With DFT (PBEsol), we obtain for FrCsPb₂F₆ in #225 (-2.4% equibiaxial strain in (111)) an atomic volume of 22.1 Å³/atom.
Calculations on Pt₃Ge₂ in #63 with PET-OMat-S (machine-learned potential) yield an atomic volume of 16.6 Å³/atom. As measured, Pt3Ge2 (Pnma) has a volume of 15.83 Å³/atom (diffraction).
With AM05, we obtain for NaAlSi in #187 an atomic volume of 23.7 Å³/atom. Experiment gives NaAlSi (P4/nmm) a volume of 21.03 Å³/atom (diffraction).
Calculations on ordered TlOCl₀.₅I₀.₂₅Br₀.₂₅ in #42 with r2SCAN+D3(BJ) yield an atomic volume of 23.0 Å³/atom.
Calculations on MgHg4SSeTe3 in Cm with DFT (PBEsol) yield an atomic volume of 30.7 Å³/atom.
With PBEsol+D3(BJ), we obtain for Cs3KAu2P2 in Pm an atomic volume of 29.7 Å³/atom.
With r2SCAN meta-GGA, we obtain for Mg2AuRh in Fm-3m an atomic volume of 15.8 Å³/atom.
Calculations on ordered Mg₀.₂Zn₀.₈Te in #119 with HSE06 hybrid DFT yield an atomic volume of 29.9 Å³/atom.
Calculations on beryllium oxide (BeO) in #136 with DFT-LDA yield an atomic volume of 7.0 Å³/atom. As measured, it has a volume of 6.97 Å³/atom (diffraction).
Calculations on PtCu₃ in #221 with PET-OMAD-S (machine-learned potential) yield an atomic volume of 12.3 Å³/atom.
Calculations on L12 Ni3Sn in Pm-3m (-0.8% uniaxial strain along [001]) with r2SCAN+SOC yield an atomic volume of 12.5 Å³/atom. In the lab, unstrained Ni3Sn (Pm-3m) shows a volume of 13.03 Å³/atom (diffraction).
With r2SCAN+rVV10+SOC, we obtain for CsPb₂F₅ in #139 an atomic volume of 18.5 Å³/atom.
Calculations on tetragonal scheelite BVO in #88 with DFT (PBEsol) yield an atomic volume of 12.6 Å³/atom. When BiVO4 (Pbcn) is measured, the volume is 13.51 Å³/atom (diffraction).
Calculations on Mg3CdAs8 in C222 with r2SCAN meta-GGA yield an atomic volume of 24.5 Å³/atom.
Calculations on Co4Ti3Al in Im-3m with r2SCAN+rVV10 yield an atomic volume of 12.7 Å³/atom.
With PET-OMAD-S (machine-learned potential), we obtain for K2YBiS4 in P2/m (+0.75% uniaxial strain along [100]) an atomic volume of 25.9 Å³/atom.